Within r²SCAN, Hf3Co2Si3 (Cmcm) (remark: the magnetic order is undecided) is found to have a highest magnetic moment on any atom of 0.67 μ_B, a volume magnetization μ0M of 0.13 T, an unsigned degree of spin polarisation at EF of 24 % and a magnetic energy difference ΔE = E_other − EFM (lowest-energy other order) of 1 meV per magnetic atom.

Cr3FeS6 (R3) was studied in r²SCAN, where its highest magnetic moment on any atom equals 3.40 μ_B, its volume magnetization μ0M equals 0.25 T and its magnetic energy difference ΔE = E_other − EFM (lowest-energy other order) equals -145 meV per magnetic atom.

Within r²SCAN, AgF3 (R-3c) is found to have a highest magnetic moment on any atom of 0.61 μ_B, a volume magnetization μ0M of 0.00 T and a magnetic energy difference ΔE = E_other − EFM (lowest-energy other order) of -37.7 meV per magnetic atom.

PtEuN (P42/mmc) was studied in r²SCAN, where its highest magnetic moment on any atom equals 6.62 μ_B, its volume magnetization μ0M equals 1.49 T, its unsigned degree of spin polarisation at EF equals 38 % and its magnetic energy difference ΔE = E_other − EFM (lowest-energy other order) equals 4 meV per magnetic atom.

Within r2SCAN+U, Ti5O9 (P4/m) is found to have a highest magnetic moment on any atom of 0.36 μ_B, a volume magnetization μ0M of 0.14 T and a magnetic energy difference ΔE = E_other − EFM (lowest-energy other order) of 6 meV per magnetic atom.

Measurements on MnMgGe (P4/nmm) find an ordered moment of 2.9 μB (powder, for Mn, 2 K, neutron diffraction). Within r²SCAN, MnMgGe (F-43m) is found to have a highest magnetic moment on any atom of 4.13 μ_B, a volume magnetization μ0M of 0.00 T and a magnetic energy difference ΔE = E_other − EFM (lowest-energy other order) of -128 meV per magnetic atom.

Within r2SCAN+U, FeP2O7 (C2) is found to have a highest magnetic moment on any atom of 3.98 μ_B and a volume magnetization μ0M of 0.40 T.

Within r²SCAN, CoCuTlS2 (Cc) is found to have a highest magnetic moment on any atom of 2.09 μ_B, a volume magnetization μ0M of 0.00 T and a magnetic energy difference ΔE = E_other − EFM (lowest-energy other order) of -171 meV per magnetic atom.

EuCN2 (europium(II) carbodiimide) (I4/mcm) was studied in r2SCAN+rVV10, where its highest magnetic moment on any atom equals 6.77 μ_B, its volume magnetization μ0M equals 1.55 T, its unsigned degree of spin polarisation at EF equals 100 % and its magnetic energy difference ΔE = E_other − EFM (lowest-energy other order) equals 13 meV per magnetic atom.

Within r2SCAN+rVV10, Eu3Bi2Te2S4 (R-3m) (remark: the magnetic order is undecided) is found to have a highest magnetic moment on any atom of 6.80 μ_B, a volume magnetization μ0M of 0.79 T, an unsigned degree of spin polarisation at EF of 97 % and a magnetic energy difference ΔE = E_other − EFM (lowest-energy other order) of 0.0 meV per magnetic atom.

CuLi2GeO4 (I-42m) was studied in r²SCAN (remark: the magnetic order is undecided), where its highest magnetic moment on any atom equals 0.67 μ_B, its volume magnetization μ0M equals 0.14 T and its magnetic energy difference ΔE = E_other − EFM (lowest-energy other order) equals 0.0 meV per magnetic atom.

Within r²SCAN, Fe4MnZr (F-43m) is found to have a highest magnetic moment on any atom of 3.71 μ_B, a volume magnetization μ0M of 1.70 T, an unsigned degree of spin polarisation at EF of 60 % and a magnetic energy difference ΔE = E_other − EFM (lowest-energy other order) of 130 meV per magnetic atom.

Within r2SCAN+rVV10, Eu3PI3 (R-3c) is found to have a highest magnetic moment on any atom of 6.87 μ_B, a volume magnetization μ0M of 1.01 T and a magnetic energy difference ΔE = E_other − EFM (lowest-energy other order) of 2 meV per magnetic atom.

Experimentally, Al3Pd2Ce (P6/mmm) has an ordered moment of 0.38 μB (for Ce, neutron diffraction). Al3Pd2Ce (P6/mmm) was studied in r²SCAN, where its highest magnetic moment on any atom equals 0.86 μ_B, its volume magnetization μ0M equals 0.00 T, its unsigned degree of spin polarisation at EF equals 0.0 % and its magnetic energy difference ΔE = E_other − EFM (lowest-energy other order) equals -6 meV per magnetic atom.

Within r2SCAN+rVV10, FeSbO4 (Pnc2) is found to have a highest magnetic moment on any atom of 3.84 μ_B, a volume magnetization μ0M of 0.00 T and a magnetic energy difference ΔE = E_other − EFM (lowest-energy other order) of -125 meV per magnetic atom.

PdPbCs2Cl6 (Fm-3m) was studied in r2SCANh, where its highest magnetic moment on any atom equals 1.16 μ_B and its volume magnetization μ0M equals 0.00 T.

Within r2SCAN+U, Fe15Si8O32 (C2/m) (remark: the magnetic order is undecided) is found to have a highest magnetic moment on any atom of 3.85 μ_B, a volume magnetization μ0M of 1.14 T and a magnetic energy difference ΔE = E_other − EFM (lowest-energy other order) of 0.0 meV per magnetic atom.

Rb3NiPd2F9 (P-3m1) was studied in PBE+U, where its highest magnetic moment on any atom equals 1.72 μ_B, its volume magnetization μ0M equals 0.00 T and its magnetic energy difference ΔE = E_other − EFM (lowest-energy other order) equals -119 meV per magnetic atom.

V3Mn2O8 (R-3) was studied in r²SCAN, where its highest magnetic moment on any atom equals 3.81 μ_B, its volume magnetization μ0M equals 1.03 T and its magnetic energy difference ΔE = E_other − EFM (lowest-energy other order) equals 1 meV per magnetic atom.

Mn2Ni3Ge3 (P63/mcm) was studied in GGA-PBEsol, where its highest magnetic moment on any atom equals 2.77 μ_B, its volume magnetization μ0M equals 0.00 T, its unsigned degree of spin polarisation at EF equals 0.0 % and its magnetic energy difference ΔE = E_other − EFM (lowest-energy other order) equals -14 meV per magnetic atom.

As measured, MnLi2O3 (C2/m) has an ordered moment of 2.29 μB (monoclinic layered honeycomb, single crystal, for Mn, 10 K, single-crystal neutron diffraction). Within HSE06, monoclinic MnLi2O3 is found to have a highest magnetic moment on any atom of 2.59 μ_B, a volume magnetization μ0M of 0.00 T and a magnetic energy difference ΔE = E_other − EFM (lowest-energy other order) of -2 meV per magnetic atom.

Within r²SCAN, TiFeGe (P-62m) is found to have a highest magnetic moment on any atom of 2.29 μ_B, a volume magnetization μ0M of 0.00 T, an unsigned degree of spin polarisation at EF of 0.0 % and a magnetic energy difference ΔE = E_other − EFM (lowest-energy other order) of -92 meV per magnetic atom.

Within r²SCAN, NiCuLaBaO5 (P4/mmm) is found to have a highest magnetic moment on any atom of 0.88 μ_B, a volume magnetization μ0M of 0.06 T, an unsigned degree of spin polarisation at EF of 33 % and a magnetic energy difference ΔE = E_other − EFM (lowest-energy other order) of 64 meV per magnetic atom.

Fe3Li3Sb2O12 (P1) was studied in r²SCAN (remark: the magnetic order is undecided), where its highest magnetic moment on any atom equals 3.79 μ_B, its volume magnetization μ0M equals 0.17 T and its magnetic energy difference ΔE = E_other − EFM (lowest-energy other order) equals -110 meV per magnetic atom.

Within GGA-PBE, VMgO2 (R-3m) is found to have a highest magnetic moment on any atom of 2.23 μ_B and a volume magnetization μ0M of 0.87 T.

Be5Mn (F-43m) was studied in r²SCAN, where its highest magnetic moment on any atom equals 3.05 μ_B, its volume magnetization μ0M equals 0.68 T, its unsigned degree of spin polarisation at EF equals 22 % and its magnetic energy difference ΔE = E_other − EFM (lowest-energy other order) equals 59 meV per magnetic atom.

Within r2SCAN+rVV10, CrNaIBr2 (Pnma) is found to have a highest magnetic moment on any atom of 3.58 μ_B, a volume magnetization μ0M of 0.34 T and a magnetic energy difference ΔE = E_other − EFM (lowest-energy other order) of 17 meV per magnetic atom.

K3Ti4F18 (R3) was studied in r²SCAN (remark: the magnetic order is undecided), where its highest magnetic moment on any atom equals 0.19 μ_B, its volume magnetization μ0M equals 0.03 T and its unsigned degree of spin polarisation at EF equals 100 %.

Mn2OF2 (Cc) was studied in r²SCAN, where its highest magnetic moment on any atom equals 4.02 μ_B, its volume magnetization μ0M equals 0.00 T and its magnetic energy difference ΔE = E_other − EFM (lowest-energy other order) equals -102 meV per magnetic atom.

LiGdIn (P63/mmc) was studied in r²SCAN, where its highest magnetic moment on any atom equals 7.40 μ_B, its volume magnetization μ0M equals 1.28 T, its unsigned degree of spin polarisation at EF equals 18 % and its magnetic energy difference ΔE = E_other − EFM (lowest-energy other order) equals 49 meV per magnetic atom.

Within r2SCAN+U, ZnNi3GaRuO8 (R3m) is found to have a highest magnetic moment on any atom of 1.62 μ_B, a volume magnetization μ0M of 0.24 T and a magnetic energy difference ΔE = E_other − EFM (lowest-energy other order) of -95.7 meV per magnetic atom.

Within r2SCAN+U, VMgSi2O6 (C2/c) is found to have a highest magnetic moment on any atom of 2.22 μ_B, a volume magnetization μ0M of 0.00 T and a magnetic energy difference ΔE = E_other − EFM (lowest-energy other order) of -70 meV per magnetic atom.